crystal  space group  theory  result  observed
C15 ScCo2  -  BEEF-vdW  length of lattice vector a 6.940 Å  a = 6.921 Å (C15 Cu2Mg type)
BaCuSF (barium copper sulfide fluoride)  P4/nmm  DFT (r2SCAN)  length of lattice vector a 4.092 Å; cell parameter along the c axis 9.071 Å  a = 4.123, c = 9.033 Å
cubic calcium titanium trioxide  -  AM05  length of lattice vector a 3.845 Å  a = 3.81 Å (perovskite (E2_1), indexed as cubic perovskite type)
tetragonal zircon bismuth orthovanadate  I41/amd  vdW-DF3-opt2  length of lattice vector a 7.324 Å; cell parameter along the c axis 6.458 Å  a = 7.303 Å (dreyerite, zircon type, single crystal, X-ray diffraction)
zinc indium sulfide (Zn3In2S6)  P3m1  DFT-PBE  length of lattice vector a 3.914 Å; cell parameter along the c axis 18.476 Å  a = 3.87, c = 18.9 Å (diffraction)
K2O2 (dipotassium peroxide)  Cmce  optB86b-vdW  length of lattice vector a 6.733 Å; lattice constant b 6.948 Å; cell parameter along the c axis 6.406 Å  a = 6.736, b = 7.001, c = 6.479 Å (diffraction, on the paper's own axes)
Heusler Pd2ZrIn  -  BLYP  length of lattice vector a 6.739 Å  a = 6.569 Å (polycrystal, 295 K, powder X-ray diffraction)
strontium bismuth oxide (SrBi2O6)  P-31m  SCAN  length of lattice vector a 5.569 Å; cell parameter along the c axis 5.332 Å  a = 5.541, c = 5.34 Å (diffraction)
β-iron disilicide  -  HSE06+D3  length of lattice vector a 9.643 Å; lattice constant b 7.576 Å; cell parameter along the c axis 7.638 Å  a = 9.879, b = 7.801, c = 7.837 Å (polycrystal, 295 K, powder X-ray diffraction, on the paper's own axes)
K2Si4O9  P63/m  rev-vdW-DF2  length of lattice vector a 6.629 Å; cell parameter along the c axis 9.594 Å  a = 6.612, c = 9.51 Å (diffraction)
D019 Sc3In  -  r2SCANh  length of lattice vector a 6.394 Å; cell parameter along the c axis 5.222 Å  a = 6.421, c = 5.183 Å (D0_19)
MoPt2-type VPt2  Immm  r2SCANh  length of lattice vector a 2.733 Å; lattice constant b 3.834 Å; cell parameter along the c axis 8.330 Å  a = 2.73, b = 3.8, c = 8.323 Å (diffraction, on the paper's own axes)
Cu2ZnGeSe4 (CZGeSe)  I-4  LAK  length of lattice vector a 5.708 Å; cell parameter along the c axis 11.281 Å  a = 5.61 Å (X-ray diffraction)
PdH (palladium monohydride)  Fm-3m  r2SCAN0  length of lattice vector a 4.077 Å  a = 4.1 Å (NaCl type, approximate value)
NaCl-type lanthanum mononitride  -  DFT (LDA)  length of lattice vector a 5.216 Å  a = 5.299 Å (powder X-ray diffraction)
fluorite-type cobalt disilicide  -  revPBE+D3  length of lattice vector a 5.272 Å  a = 5.376 Å (fluorite type)